Calculated properties

[GW (G0W0 from r²SCAN)] Mg2NbNi3Sb3 in Cc: calculated min. direct gap = 0.64 eV, calculated band gap including spin-orbit coupling = 0.62 eV, calculated minimum vertical band gap in the presence of SOC = 0.64 eV
[G0W0 from HSE06] RbCuZrS3 in Cmcm, r2SCAN-optimized structure: calculated min. direct gap = 1.91 eV; vs experiment: band gap 1.44 eV (diffuse reflectance)
[GW (G0W0 from HSE06)] CuHg2InS4 in Pmn21: calculated min. direct gap = 0.91 eV
[GW (G0W0 from r²SCAN)] Ag2CuPSe4 in I-4: calculated min. direct gap = 1.26 eV, calculated band gap including spin-orbit coupling = 1.21 eV, calculated minimum vertical band gap in the presence of SOC = 1.21 eV
[HSE06 hybrid DFT] Fr2CoCrS4 in Fddd: calculated min. direct gap = 1.76 eV, calculated band gap including spin-orbit coupling = 1.24 eV
[G0W0 from r²SCAN] Rh2S3 in Pbcn, on the r2SCAN structure: calculated min. direct gap = 0.76 eV; vs experiment: band gap 0.8 eV (orthorhombic, thermal gap)
[GW (G0W0 from r²SCAN)] cadmium diarsenide in I4122: calculated min. direct gap = 1.53 eV, calculated band gap including spin-orbit coupling = 0.93 eV, calculated minimum vertical band gap in the presence of SOC = 1.52 eV; vs experiment: band gap 1.0 eV (tetragonal)
[GW (G0W0 from HSE06)] HgZn2O3 in Fdd2: calculated min. direct gap = 1.60 eV
[HSE06 hybrid DFT] KCo2Se2 in I4/mmm: calculated min. direct gap = 1.41 eV
[G0W0 from r²SCAN] bytízite (Cu3SbSe3), r2SCAN-optimized structure: calculated min. direct gap = 1.43 eV
[HSE06 hybrid DFT] KCa2PuBr8 in P2/m: calculated min. direct gap = 3.42 eV
[GW (G0W0 from r²SCAN)] CuAl3As2Se2 in P-4m2: calculated min. direct gap = 2.28 eV, calculated band gap including spin-orbit coupling = 2.25 eV, calculated minimum vertical band gap in the presence of SOC = 2.25 eV
[HSE06 hybrid DFT] La6RhBr10 in P-1: calculated min. direct gap = 0.62 eV
[GW (G0W0 from r²SCAN)] marcasite FeS2 in Pnnm: calculated min. direct gap = 1.67 eV, quasiparticle renormalization factor Z at the VBM = 0.72, quasiparticle renormalization factor Z at the CBM = 0.69
[GW (G0W0 from r²SCAN)] zinc monoxide in P3m1: calculated min. direct gap = 3.03 eV, calculated band gap including spin-orbit coupling = 3.00 eV, calculated minimum vertical band gap in the presence of SOC = 3.00 eV; vs experiment: ZnO (P63mc): band gap 3.28 eV (powder, 300 K, photoluminescence), band gap 3.2 eV (300 K)
[r²SCAN+U+rVV10] LiMoCl6 in P1: calculated min. direct gap = 0.77 eV
[G0W0 from r²SCAN] K3Cu3Th2S7 in Cmcm, r2SCAN-optimized structure: calculated min. direct gap = 2.67 eV; vs experiment: optical gap 2.49 eV (at an unstated temperature, by optical spectroscopy)
[GW (G0W0 from r²SCAN)] CuGaSnSe4 in I-4: calculated min. direct gap = 1.48 eV, calculated band gap including spin-orbit coupling = 1.42 eV, calculated minimum vertical band gap in the presence of SOC = 1.42 eV; vs experiment: CuGaSnSe4 (tetragonal): band gap 1.42 eV
[G0W0 from PBE] PbCu2O2 in C2/c, on the r2SCAN structure: calculated min. direct gap = 1.61 eV; vs experiment: band gap 1.7 eV (powder, optical measurement)
[HSE06 hybrid DFT] NaFeAs in P4/nmm: calculated min. direct gap = 1.44 eV
[GW (G0W0 from r²SCAN)] Ca2AgBiS4 in Fmm2: calculated min. direct gap = 1.59 eV, quasiparticle renormalization factor Z at the VBM = 0.76, quasiparticle renormalization factor Z at the CBM = 0.79, calculated band gap including spin-orbit coupling = 0.84 eV, calculated minimum vertical band gap in the presence of SOC = 0.92 eV
[G0W0 from HSE06] chalcopyrite copper aluminum selenide in I-42d, r2SCAN-optimized structure: calculated min. direct gap = 2.77 eV; vs experiment: band gap 2.6 eV
[GW (G0W0 from HSE06)] AgCdInSe3 in Cm: calculated min. direct gap = 1.17 eV, calculated band gap including spin-orbit coupling = 1.15 eV, calculated minimum vertical band gap in the presence of SOC = 1.15 eV
[G0W0 from r²SCAN, plus r²SCAN's shift by spin-orbit coupling] monazite-type lead(II) chromate, r2SCAN-optimized structure: calculated min. direct gap = 3.24 eV; vs experiment: band gap 2.3 eV (monazite, monoclinic P21/n, optical absorption)